First-principles data

With GGA-PBEsol, we obtain for PtCu$_{3}$ (Pm-3m, no. 221) (+2.4% (001) biaxial strain) an electronic density of states near the Fermi level (within about 0.2 eV) of 0.451 states/eV per atom, a mean Fermi velocity ⟨v$_{F}$⟩ of 5.847 10⁵ m/s, a strain energy of 6.142 meV/atom and a mean in-plane stress σ$_{∥}$ (positive = tensile) of 3.235 GPa.
With DFT-LDA, we obtain for LaAuS$_{2}$ (C2/m, no. 12) (remark: without LO-TO splitting) a highest Γ-point phonon frequency of 383 cm-1.
Calculations on La$_{7}$In (Fm-3m, no. 225) (+4.5% axial strain in the [110] direction) with r²SCAN yield a mean atomic volume of 34.8 Å^3/atom.
With GGA-PBEsol, we obtain for InCu$_{2}$Bi (Pmmn, no. 59) a formation energy from the elements of 0.06 eV/atom.
With HSE, we obtain for lanthanum tungsten nitride (LaWN$_{3}$) (P2$_{1}$/m, no. 11) (fixed YWN$_{3}$ cell) a calculated lowest direct bandgap of 2.147 eV. As measured, unstrained LaWN3 (R3c) has a smallest direct gap of 2.2 eV (powder).
Calculations on Y$_{3}$Hg$_{2}$In (P4/mmm, no. 123) with r²SCAN yield an electronic density of states near the Fermi level (within about 0.4 eV) of 0.716 states/eV per atom and a highest Γ-point phonon frequency of the simulation cell of 170.8 cm-1.
With r²SCAN, we obtain for SrAl$_{2}$TeSe$_{3}$ (Aem2, no. 39) a CBM effective mass of 0.44 m_e.
With PET-OMat-S (machine-learned potential), we obtain for BaRuAs (P4/nmm, no. 129) (+2% biaxial (001) strain at constant perpendicular cell length) a strain energy of 8.818 meV/atom and a mean in-plane stress σ$_{∥}$ (positive = tensile) of 2.401 GPa.